Simulation summary

K₂BaGeSSe₃ (P1)
functional: DFT-LDA
hole mass (harmonic mean over directions): 1.406 m_e

PbCdAu₂S₄ (Pmn2₁)
functional: HSE
computed band gap: 0.58 eV

UAsTe (P4/nmm), +1.5% biaxial strain parallel to (001)
functional: HISS
volume: 25.9 Å³/atom
measured: unstrained UAsTe (P4/nmm): volume = 25.36 Å³/atom (diffraction)

C₂₀H₁₈ (C2), +3.6% biaxial strain parallel to (001)
functional: HLE16
remark: doubtful
mean electron effective mass: 4.76 m_e